First-principles data

At the derived from AMSET without the carriers' screening of phonons (r²SCAN's bands fitted to HSE06's, with spin-orbit coupling), and from the phonons' Boltzmann equation (r²SCAN) level, B20 ruthenium monosilicide shows a maximum p-type thermoelectric figure of merit at 600 K (κL scaled from 300 K) of 0.61.
According to HSEsol, of the electrons alone, at long wavelengths, ZnAl3As3Se (space group #31) has a birefringence δ of 0.011 and an index of refraction of 2.781.
According to r²SCAN+rVV10, the (01-18) surface of BiTe4 (space group R-3m) has a specific surface energy of 0.3 J/m².
According to r²SCAN+rVV10, indium(III) antimonide-IV (space group #63) has an E_form of -0.1 eV per atom. In the lab, InSb (F-43m) shows a formation enthalpy of -31 kJ/mol (298 K, thermochemical tables).
According to AMSET without the carriers' screening of phonons (r²SCAN's bands fitted to HSE06's, with spin-orbit coupling), triberyllium diphosphide (space group #198) (temperature: 300, bands: hse06, carriers: electrons, doping: 19) has a Seebeck coefficient calculated with AMSET at 300 K and an electron concentration of 10¹⁹ cm⁻³ of -466 μV K⁻¹, a (S²σ)_max (n-type, T = 300 K, AMSET) of 74.9 μW/(cm K²), an n-type PF_max at 300 K (AMSET, best axis) of 74.9 μW/(cm K²), an AMSET peak σS² along the most favourable axis divided by σS² along the least favourable axis at equal n-type doping and 300 K of 1.0 and a peak dimensionless figure of merit for electron carriers at 300 K with an assumed phonon thermal conductivity κph of 1.49.
According to DFT-r2SCAN, the (112) facet of CoNi2Ga7 (space group #139) (spin-paired calculation) has a specific surface energy of 1.3 J/m².
At the r²SCAN+rVV10 level, Pt3TeSe3 (space group #160) (elements: Se and Te) shows a formation energy E_f of the most favorable Se–Te swap defect of -0.19 eV.
At the DFT-HSE06 level, BaPbZrPoO6 (space group #15) shows a volume per atom of 15 Å³ per atom.
According to r²SCAN, for the best-conducting or the mean polarisation, Mg3WON3 (space group #221) has a lowest plasmon resonance energy (max-conductivity or avg. polarization) of 1.85 eV.
According to r²SCAN+DMFT at 600 K with no U on the anions, paramagnetic, from the conductivity under 0.5 eV, V4O9 (space group Pnma) has a plasma energy from the DMFT conductivity integrated up to 0.5 eV of 1.39 eV.
According to Ziman's formula (on r²SCAN's electron-phonon coupling, with PBEsol's spin-orbit correction), ordered ScTe0.5S0.5 (space group #194) (spin-orbit: if heavy) has a relative increase in electron-phonon resistivity with temperature at 300 K in r²SCAN (spin-orbit correction included, if any) of 0.379 % per K.
According to DFT-r2SCAN, the (01-13) surface of SiC (space group P-3m1) has a specific surface energy of 3.2 J/m². In experiments on SiC (phase not stated), the mean surface energy is 2.8 J/m² (ceramic).
According to DFT-r2SCAN, CaBi2 (space group #141) has an electron-phonon resistivity at 300 K of 40 micro-ohm cm. Measurements on CaBi2 (Cmcm) find a resistivity of 47.34 μΩ cm (single crystal, 300 K, PPMS).
According to DFT-r2SCAN, ordered Au2Ga0.4Al6.6N7 (space group #156) has an energy relative to the most stable decomposition products of 27 meV per atom.
According to r²SCAN+U, vanadium(II) oxide (space group #12) has a shear modulus of 109 GPa and a modulus of elasticity of 270 GPa.
According to r²SCAN+rVV10, the (01-12) surface of Cu3AsS3 (space group R3c) has a specific surface energy of 0.5 J/m².
According to DFT-r2SCAN, the (100) facet of Co7ZnB4 (space group #38) has a vacuum work function of 4.4 eV.
According to DFT-r2SCAN, Ba6WO6F6 (space group R-3) has a total magnetic moment per atom of 0.0 μB per atom.
According to Boltzmann equation in the hybrid HSE06, BaCu3Sn4O12 (space group #204) (temperature: 300) has a mean frequency-normalised phonon linewidth at 300 K from HSE06 Boltzmann transport of 0.92 %.
At the r²SCAN+U level, NiO2 (space group Pnnm) shows a calculated band gap of 3.0 eV.
At the r²SCAN+U level, Cs4KBaNi6O12 (space group #2) (temperature: 300) shows a r2SCAN+U BTE 4ph share of heat-carrying phonon scattering at T = 300 K of 7.1 % and a r2SCAN+U BTE phonon MFP at 50% thermal conductivity accumulation at 300 K of 6.1 nm.
At the DFT-r2SCAN level, the (112) facet of WRu (space group #123) shows a vacuum work function of 4.3 eV.
According to DFT-r2SCAN, the (100) surface of Nb6InSb (space group Pm-3) has a vacuum work function of 4.0 eV.
According to vdW-DF3-opt2, 3R-molybdenum(IV) sulfide (space group #160) has a volume per atom of 18 Å³ per atom. In the lab, it shows a volume of 17.68 Å³/atom (diffraction).
According to DFT-r2SCAN, trimagnesium diantimonide (space group #10) has a mass density of 3.80 g/cc and an atomisation energy per atom of 2.54 eV per atom. In experiments on Mg3Sb2 (α, P-3m1), the density is 4.088 g/cm³.
According to DFT-r2SCAN, V4Be2C5 (space group R-3m) (remark: the magnetic order is undecided) has a total magnetic moment per atom of 0.0 μB per atom.
At the r²SCAN+rVV10 level, Zn3Sn2P4Te (space group #119) (temperature: 300) shows a lattice thermal conductivity along the c axis at 300 K (BTE, r2SCAN) of 11.00 W m-1 K-1 and a relative increase in κph at T = 300 K with all elements monoisotopic (r²SCAN including dispersion forces) of 10.5 %.
At the r²SCAN+rVV10 with independent particles and HSE06's gap level, Ba10ThTe24 (space group #89) shows a difference in optical absorption threshold between polarizations of 0.06 eV, a high-frequency dielectric constant ε∞ in the independent-particle approximation of 8.57, a photovoltaic efficiency limit for an absorber thickness of 500 nm of 8.9 % and a linear absorption coefficient at a wavelength of 589 nm of 7.96 per μm.
According to DFT-HSE06, Cu2AlGe2Si2BAs8 (space group P-4) has a total magnetic moment per atom of 0.0 μB per atom.
At the DFT-r2SCAN level, ScMn6Si6 (space group #191) shows an E_form of -0.4 eV per atom.
According to DFT-r2SCAN, PdGe2 (space group #225) has a compression modulus of 111 GPa.
According to r²SCAN+rVV10, SiO(SO3) (space group Pnma) has a mass density of 2.45 g/cc, an energy relative to the most stable decomposition products of 88 meV per atom and an atomisation energy per atom of 5.16 eV per atom.